First-principles data

[optB86b-vdW] BaPtSi₃ (I4mm): volume = 19.7 Å³/atom
[r²SCAN] 33R-SiC, (11-20)-plane biaxial strain: +1%, cell clamped out of plane: lowest optical phonon at the zone centre (negative if imaginary) = 85.00 cm⁻¹
[r²SCAN] ZnPtO3 (R3c): volume = 10.6 Å³/atom
[r²SCAN] BaCa3O4 (Pm-3m) (remark: doubtful: two programs disagree under PBEsol): energy of mixing from BaO and CaO in the Fm-3m structure = 178.8 meV/atom
[SCAN+rVV10] PdSb2 (Pnnm): volume = 23.3 Å³/atom; vs experiment: PdSb2 (Pa-3): volume = 22.51 Å³/atom (diffraction)
[PET-OMat-S (machine-learned potential)] B2 MnPd, -1% biaxial strain parallel to (110) (remark: not the ground state; without LO-TO splitting): highest zone-center phonon frequency = 208 cm-1
[PBEsol+DMFT] MnSi2 (Fm-3m): largest lasting moment of a d shell in the paramagnet = 1.436 μB, largest instantaneous moment of a d shell = 2.212 μB, mass enhancement of the quasiparticles = 3.533
[HSE] SnMoGe₂ (Pmc2₁): lowest optical phonon at the zone centre (negative if imaginary) = -32.95 cm⁻¹